First-principles data

DFT-HSE06 gives the (0001) surface of Rh2O3 (R-3c) (7.0 Å film) an ionization potential of 5.97 eV.

r2SCAN+rVV10 predicts that a sheet of orthorhombic GeS (Pnma) (2 layers) has an ionization potential of 5.14 eV. As measured, GeS (orthorhombic layered, Pnma) has an ionisation energy of 5.74 eV (XPS).

rVV10 predicts that a 2D sheet of trigonal MoSeTe (P-3m1) (3-layer-thick film) (remark: doubtful) has an ionization potential of 4.28 eV.

DFT-PBEsol predicts that a (110) film of CdZnTe2 (about 9 Å thick) has an ionization potential of 5.26 eV.

DFT-PBEsol gives the (1 1 0) surface plane of rock salt MgS (14.6 Å thick film) an ionization potential of 5.08 eV.

DFT-PBEsol predicts that the (1 1 0) surface plane of rock salt SrS (Fm-3m) (12.7 Å thick film) has an ionization potential of 4.14 eV.

DFT-r2SCAN gives the (100) surface of Cd5SSe4 (Imm2) (6.5 Å film) an ionization potential of 5.92 eV.

DFT-r2SCAN predicts that the (0 0 1) surface plane of rock salt MgSe (8.2 Å thick film) has an ionization potential of 5.61 eV.

DFT-PBEsol gives a sheet of HfS2 (P63/mmc) (2 layers) an ionization potential of 6.75 eV.

DFT-HSE06 predicts that the (010) surface of Mg5ZnO6 (Cmmm) (6.3 Å film) has an ionization potential of 5.54 eV.

DFT-PBE predicts that the (0 1 0) surface plane of monoclinic GeSiO4 (P2_1/c) (6.6 Å thick film) has an ionization potential of 8.47 eV.

rev-vdW-DF2 predicts that a 2D sheet of rhombohedral CdCl2 (R-3m) (2-layer-thick film) has an ionization potential of 8.12 eV.